Stillinger-Weber (force field) predicts that Cd1 S2 Te2 Zn3 (R3m, rhombohedral) has a stiffness matrix element C44 of 24.49 GPa, a ν_H of 0.340, a v_L (polycrystal) of 4.938 km/s, a speed of sound (shear waves, polycrystal) of 2.433 km/s and a Θ_D (elastic) of 278.2 K.
When Ge1 Hg2 Se4 (I-4) is measured, the band gap is 1.17 eV (powder, UV-vis diffuse reflectance). DFT (PBEsol) gives Ge1 Hg2 Se4 (I-42m, tetragonal) a calculated energy gap of 0.52 eV.
r2SCAN meta-GGA gives Rh1 Sn4 (P3121, trigonal) ((11-20) in-plane biaxial strain of +2%) a strain perpendicular to the (11-20) plane of -1.645 %.
DFT-LDA gives Co1 Ni4 Pt1 (Pmmm, orthorhombic) a magnetic moment of 0.75 μB per atom.
DFT-LDA gives Co1 Ir2 Nb1 (Ama2, orthorhombic) an electronic density of states near the Fermi level (within about 0.2 eV) of 0.614 states/eV per atom.
WC predicts that Bi1 Br1 Cl1 O4 Sb1 Sr2 (Pm, monoclinic) has an atomic volume of 21.8 Å^3/atom.
rVV10 predicts that antimony triiodide (SbI3) (P-31m, trigonal) has a compression modulus of 15 GPa.
PET-OMat-S (machine-learned potential) predicts that Pt4 Si3 Sr2 (I-4m2, tetragonal) has an atomic volume of 19.9 Å^3/atom.